First-principles data

formula & symmetry & system & method & remark & result & observed \\
\hline
trigonal B$_3$NPAs & P3m1 & - & PET-OMAD-S (machine-learned potential) & - & elastic constant C44 128.1 GPa; Poisson's ratio (Hill average) 0.239; Vickers hardness (empirical estimate) 16.89 GPa; longitudinal speed of sound in a polycrystal 8.947 km/s; transverse speed of sound in a polycrystal 5.242 km/s; elastic Debye temperature 793.8 K & - \\
rhombohedral MoHfCN & R3m & - & SevenNet-l3i5 (machine-learned potential) & - & elastic constant C44 96.67 GPa; Poisson's ratio (Hill average) 0.379; longitudinal speed of sound in a polycrystal 6.347 km/s; transverse speed of sound in a polycrystal 2.802 km/s; elastic Debye temperature 420.6 K & - \\
trigonal WMoNi$_3$Al$_7$ & P312 & - & EAM (force field) & doubtful: it relaxed to a cell whose proportions differ from the given one's by over 8% & elastic constant C44 28.29 GPa; Poisson's ratio (Hill average) 0.327; longitudinal speed of sound in a polycrystal 4.704 km/s; transverse speed of sound in a polycrystal 2.383 km/s; elastic Debye temperature 320.9 K & - \\
rhombohedral ScInAl$_2$O$_6$ & R3 & - & SevenNet-l3i5 (machine-learned potential) & - & elastic constant C44 87.18 GPa; Poisson's ratio (Hill average) 0.275; longitudinal speed of sound in a polycrystal 7.708 km/s; transverse speed of sound in a polycrystal 4.294 km/s; elastic Debye temperature 654.1 K & - \\
Cd4S3Se & P3m1 & - & PET-MAD-S 1.6 (machine-learned potential) & - & elastic constant C44 12.72 GPa; Poisson's ratio (Hill average) 0.380; longitudinal speed of sound in a polycrystal 3.951 km/s; transverse speed of sound in a polycrystal 1.741 km/s; elastic Debye temperature 197.1 K & - \\
hexagonal InGa$_2$Sb$_3$ & P6$_3$mc & - & PBEsol & - & elastic constant C44 20.09 GPa; Poisson's ratio (Hill average) 0.284; Vickers hardness (empirical estimate) 3.592 GPa; longitudinal speed of sound in a polycrystal 3.753 km/s; transverse speed of sound in a polycrystal 2.061 km/s; elastic Debye temperature 218.6 K & - \\
L12 YAl$_3$ & - & - & vdW-DF-cx & - & elastic constant C44 66.32 GPa; Poisson's ratio (Hill average) 0.181; longitudinal speed of sound in a polycrystal 6.677 km/s; transverse speed of sound in a polycrystal 4.168 km/s; elastic Debye temperature 511.3 K & - \\
tetragonal Y$_2$AsPS$_8$ & I$\bar{4}$m2 & - & SevenNet-l3i5 (machine-learned potential) & - & elastic constant C44 14.40 GPa; Poisson's ratio (Hill average) 0.338; longitudinal speed of sound in a polycrystal 4.208 km/s; transverse speed of sound in a polycrystal 2.080 km/s; elastic Debye temperature 236.1 K & - \\
Pb2CaTa3O9 & P4/mmm & - & MACE-MPA-0 (machine-learned potential) & - & elastic constant C44 45.63 GPa & - \\
SnSi3 & P-4m2 & - & PET-OMat-S (machine-learned potential) & - & elastic constant C44 52.78 GPa; Poisson's ratio (Hill average) 0.246; Vickers hardness (empirical estimate) 6.393 GPa; longitudinal speed of sound in a polycrystal 5.963 km/s; transverse speed of sound in a polycrystal 3.459 km/s; elastic Debye temperature 397.2 K & - \\
Ni6SiGe2 & P-6 & - & PET-OMat-S (machine-learned potential) & - & elastic constant C44 92.49 GPa & - \\
fcc Cu & - & - & PBEsol & - & elastic constant C44 92.03 GPa; Poisson's ratio (Hill average) 0.341; longitudinal speed of sound in a polycrystal 5.119 km/s; transverse speed of sound in a polycrystal 2.514 km/s; elastic Debye temperature 374.0 K & C44 75.3 GPa (fcc), Poisson's ratio 0.33 (fcc, polycrystal), longitudinal speed of sound 4760 m/s, or 4.76 km/s (298 K, annealed), transverse speed of sound 2.26 km/s (polycrystal, 293 K), Debye temperature 315 K (fcc, mean value) \\
rhombohedral Sc$_2$MgO$_4$ & R3m & - & SevenNet-l3i5 (machine-learned potential) & - & elastic constant C44 63.55 GPa; Poisson's ratio (Hill average) 0.322; longitudinal speed of sound in a polycrystal 8.046 km/s; transverse speed of sound in a polycrystal 4.121 km/s; elastic Debye temperature 592.2 K & - \\
alpha-quartz SiO$_2$ & P3$_2$21 & - & rigid-ion Morse (force field) & - & elastic constant C44 49.42 GPa; Poisson's ratio (Hill average) 0.105; longitudinal speed of sound in a polycrystal 5.932 km/s; transverse speed of sound in a polycrystal 3.940 km/s; elastic Debye temperature 550.2 K & C44 57.8 GPa (α (trigonal), single crystal, 298 K), Poisson's ratio 0.08 (α-quartz, isotropic average), longitudinal speed of sound 5970 m/s (quartz, mean over crystal orientations), transverse speed of sound 4.09 km/s (295 K, Voigt-Reuss-Hill average of measured elastic constants), Debye temperature 572 K (alpha-quartz, single crystal, 298 K, from elastic constants) \\
PtNi3Si8 & P4/mmm & - & SevenNet-l3i5 (machine-learned potential) & - & elastic constant C44 21.88 GPa & - \\
hexagonal TaSiC$_2$ & P6$_3$mc & - & PET-OMAD-S (machine-learned potential) & - & elastic constant C44 57.57 GPa; Poisson's ratio (Hill average) 0.308; longitudinal speed of sound in a polycrystal 6.381 km/s; transverse speed of sound in a polycrystal 3.360 km/s; elastic Debye temperature 485.9 K & - \\
fcc Ru & - & - & PBEsol & - & elastic constant C44 265.9 GPa; Poisson's ratio (Hill average) 0.256; longitudinal speed of sound in a polycrystal 6.973 km/s; transverse speed of sound in a polycrystal 3.992 km/s; elastic Debye temperature 556.2 K & Ru (A3, P63/mmc): Debye temperature 580 K; Ru (P63/mmc): Poisson's ratio 0.245 (single crystal, Hill average of measured single-crystal constants), longitudinal speed of sound 6728 m/s (polycrystal, 293 K); Ru (hcp, P63/mmc): transverse speed of sound 3740 m/s \\
tetragonal Sr$_2$MoMnO$_6$ & P4/mmm & - & PET-OMat-S (machine-learned potential) & - & elastic constant C44 64.18 GPa; Poisson's ratio (Hill average) 0.264; longitudinal speed of sound in a polycrystal 6.411 km/s; transverse speed of sound in a polycrystal 3.631 km/s; elastic Debye temperature 511.7 K & - \\
trigonal InAlP$_2$ & P3m1 & - & PET-MAD-S 1.6 (machine-learned potential) & - & elastic constant C44 29.98 GPa; Poisson's ratio (Hill average) 0.283; Vickers hardness (empirical estimate) 5.521 GPa; longitudinal speed of sound in a polycrystal 5.738 km/s; transverse speed of sound in a polycrystal 3.156 km/s; elastic Debye temperature 368.1 K & - \\
tetragonal Cu$_3$Co$_2$Ni & P4/mmm & - & SevenNet-l3i5 (machine-learned potential) & - & elastic constant C44 108.2 GPa & - \\
RuCo3GeSi3 & R3 & - & PET-OMat-S (machine-learned potential) & - & elastic constant C44 95.55 GPa; Poisson's ratio (Hill average) 0.293; longitudinal speed of sound in a polycrystal 6.507 km/s; transverse speed of sound in a polycrystal 3.518 km/s; elastic Debye temperature 512.2 K & - \\
Ba2NiB6O12 & R-3 & - & PET-OMat-S (machine-learned potential) & - & elastic constant C44 19.35 GPa; Poisson's ratio (Hill average) 0.262; longitudinal speed of sound in a polycrystal 5.246 km/s; transverse speed of sound in a polycrystal 2.979 km/s; elastic Debye temperature 432.8 K & - \\
BiRuO3 & R3c & - & PET-OMat-S (machine-learned potential) & - & elastic constant C44 71.70 GPa; Poisson's ratio (Hill average) 0.334; longitudinal speed of sound in a polycrystal 4.743 km/s; transverse speed of sound in a polycrystal 2.369 km/s; elastic Debye temperature 342.2 K & - \\
cubic CsGeI$_3$ & - & - & r²SCAN & - & elastic constant C44 10.36 GPa; Poisson's ratio (Hill average) 0.241; longitudinal speed of sound in a polycrystal 2.838 km/s; transverse speed of sound in a polycrystal 1.658 km/s; elastic Debye temperature 157.9 K & - \\
wurtzite ZnSe & P6$_3$mc & - & PBEsol & doubtful & elastic constant C44 23.30 GPa; Poisson's ratio (Hill average) 0.321; longitudinal speed of sound in a polycrystal 4.442 km/s; transverse speed of sound in a polycrystal 2.283 km/s; elastic Debye temperature 270.3 K & ZnSe (F-43m): longitudinal speed of sound 4.37 km/s, transverse speed of sound 2.46 km/s, Debye temperature 276 K (calorimetric, T→0 limit from published cryogenic heat capacities); ZnSe (zinc blende, F-43m): Poisson's ratio 0.28 \\
cubic InCd$_3$ & Pm$\bar{3}$m & same cell size and shape as NbCd$_3$ & PBEsol & - & elastic constant C44 9.73 GPa; Poisson's ratio (Hill average) 0.429; longitudinal speed of sound in a polycrystal 3.826 km/s; transverse speed of sound in a polycrystal 1.348 km/s; elastic Debye temperature 171.3 K & - \\
rhombohedral NiAl & R$\bar{3}$m & starting from the CuPt-type structure & PET-OMAD-S (machine-learned potential) & - & elastic constant C44 57.11 GPa; Poisson's ratio (Hill average) 0.307; longitudinal speed of sound in a polycrystal 6.124 km/s; transverse speed of sound in a polycrystal 3.233 km/s; elastic Debye temperature 467.1 K & NiAl (Pm-3m): Poisson's ratio 0.307 \\
TaTe4 & P4/mcc & - & PBE & - & elastic constant C44 12.15 GPa; Poisson's ratio (Hill average) 0.246; longitudinal speed of sound in a polycrystal 2.821 km/s; transverse speed of sound in a polycrystal 1.637 km/s; elastic Debye temperature 173.0 K & - \\
trigonal LaY$_2$LuO$_6$ & P3m1 & - & SevenNet-0+D3(BJ) (machine-learned potential) & - & elastic constant C44 70.24 GPa & - \\
Ti & Fm-3m & - & LDA & - & elastic constant C44 55.66 GPa; Poisson's ratio (Hill average) 0.368; longitudinal speed of sound in a polycrystal 5.873 km/s; transverse speed of sound in a polycrystal 2.682 km/s; elastic Debye temperature 356.9 K & Ti (P63/mmc): longitudinal speed of sound 6070 m/s (298 K); Ti (hcp, P63/mmc): Poisson's ratio 0.321; Ti (phase not stated): transverse speed of sound 3125 m/s (polycrystal, 293 K, isotropic, unbounded solid); Ti (α, hcp, P63/mmc): Debye temperature 426 K \\
rhombohedral Pd$_4$GeSi$_3$ & R3 & - & SevenNet-l3i5 (machine-learned potential) & - & elastic constant C44 8.09 GPa & - \\
WCr3N4 & P-6m2 & - & MACE-MPA-0 (machine-learned potential) & - & elastic constant C44 119.6 GPa; Poisson's ratio (Hill average) 0.295; longitudinal speed of sound in a polycrystal 7.013 km/s; transverse speed of sound in a polycrystal 3.780 km/s; elastic Debye temperature 607.3 K & - \\